Simulation summary

- HfS3 (space group Cmcm), +2% biaxial strain in the (010) plane, other dimensions held: HSE06+D3 mean NN distance 2.318 Å, min. S–1NN distance 2.057 Å, distance from S to its farthest first-shell neighbor 2.735 Å
- alpha-GeSe (space group Pnma), -1.5% uniaxial strain along [010]: DD-RSH-CAM theoretical smallest valence-to-conduction band gap at the same k-point 1.213 eV; vs experimental value: unstrained GeSe (orthorhombic layered, Pnma): smallest direct gap 1.21 eV (300 K, photoreflectance)
- NpAsTe (space group P4/nmm), +3% uniaxial strain along [001], other dimensions held: HSE06 mean density of states in a window of roughly ±0.2 eV centred on E_F 0.716 states/eV per atom, spin polarisation in the vicinity of the Fermi level 81.33 %, maximum spin magnetic moment on a single atom 3.371 Bohr magnetons
- tetragonal BaMgCu (space group P4/nmm), under biaxial strain of +1% in the (001) plane: OFR2 theoretical E_g 0.0 eV
- CdAl4Sb4Se (space group R3m): HSE06 ρ_calc 4.460 g/cm3, mean NN distance 2.622 Å, unit cell dimension a 4.360 Å, cell length c 53.35 Å, d_avg (Se site to first-shell neighbours) 2.412 Å
- trigonal Hf2Pd3Si4 (space group P-3m1), with the lattice vectors of Hf2Ni3Si4: r²SCAN mean density of states in a window of roughly ±0.2 eV centred on E_F 0.280 states/eV per atom
- monoclinic Mg2Hg2Zn3CuS8 (space group Pm): LAK (remark: doubtful: it includes the strain energy of another functional's geometry) enthalpy of formation -0.8 eV atom⁻¹
- FeCl2 (space group P21): rVV10 (remark: not the ground state) magnetic moment per atom 0.0 μB per atom; vs experimental value: FeCl2 (R-3m): saturation moment per atom 1.467 μB (single crystal, in a saturating field, 4.2 K, saturation magnetisation above the metamagnetic transition)